DFT results

| formula | space group | case | measured | method | remark | result |
|---|---|---|---|---|---|---|
| InNaTe$_2$ | I4/mcm, no. 140 | - | - | PBEsol | - | m$_h$* (harmonic average over directions) 0.458 m_e |
| In2AlGaO6 | R3 | - | - | MACE-MPA-0 (machine-learned potential) | - | volume 11.2 Å3/atom |
| Ga$_3$InP$_3$As | P3m1, no. 156 | neutral antisite P on the As sublattice, 32-atom supercell, elemental reference states | - | PET-OMAD-S (machine-learned potential) | - | E$_f$ -0.15 eV |
| Ni$_3$Co(100) surface | I4/mmm, no. 139 | 3.5 Å thick film | - | PBEsol | - | mean nearest-neighbour distance 2.352 angstrom; z$_{max}$ − z$_{min}$ of the slab's atomic positions 1.724 angstrom; shortest interatomic contact 2.345 angstrom |
| Ga$_3$In$_5$Se$_5$S$_3$ | P1, no. 1 | neutral Ga vacancy (site 1 of 3), periodic cell with 32 atoms | - | optB86b-vdW | doubtful | total spin moment per cell 0.003 μ_B; max. atomic spin moment m$_s$ 0.000 μ_B |
| Ni$_2$FeMn | I$\bar{4}$m2, no. 119 | - | - | PBEsol | - | DOS within ~0.4 eV of E$_F$ 1.474 states/eV per atom; spin polarisation of the electronic states near the Fermi level 3.75 %; max. atomic spin moment m$_s$ 0.820 μ_B |
| PtTe2 | P-3m1 | (11-20) surface, 10.1 Å film | PtTe2 (1T, P-3m1): work function = 4.65 eV (single crystal, (001) face, ultraviolet photoelectron spectroscopy) | revPBE | - | vacuum work function 4.68 eV |
| Ge$_2$Sb$_2$Te$_5$ (GST) | P$\bar{1}$, no. 2 | (110) slab, 10.1 Å thick film | - | PBEsol | - | ionization potential 4.70 eV |
| PtPdGeSi | Pmc21 | - | - | PBEsol | - | volume 15.4 Å3/atom |
| beta-zirconium monosilicide | Cmcm, no. 63 | - | ZrSi (FeB type, Pnma): formation enthalpy = -37 kcal/mol, or -0.802 eV/atom (298 K) | PBEsol | - | ΔE$_f$ -1.03 eV/atom |
| wurtzite aluminum phosphide(11$\bar{2}$0) surface | - | 5.8 Å thick film | - | PBEsol | - | surface energy 0.97 J/m² |
| SnCO$_4$(100) surface | I$\bar{4}$, no. 82 | 4.8 Å thick film | - | PBE+D3 | - | ionization potential 7.81 eV |
| Si3GeSn2 | P3m1 | - | - | PBEsol | - | volume 24.7 Å3/atom |
| SnGe7C4 | Cm | Sb substituting for Ge (site 1 of 7), 1 in 21 | - | r²SCAN+D3(BJ) | doubtful: it includes the strain energy of another functional's geometry | substitutional energy 1.01 eV |
| Zn$_4$CoO$_5$ | Immm, no. 71 | - | - | rigid-ion Morse (force field) | - | volume 9.1 Å3/atom |
| LaTe$_3$ (lanthanum tritelluride) | Cmcm, no. 63 | atomically thin sheet, number of layers: 2 | - | PBE+D3(BJ) | - | mean nearest-neighbour distance 3.169 angstrom; thickness between the outermost atoms 22.49 angstrom; mean layer spacing 13.04 angstrom |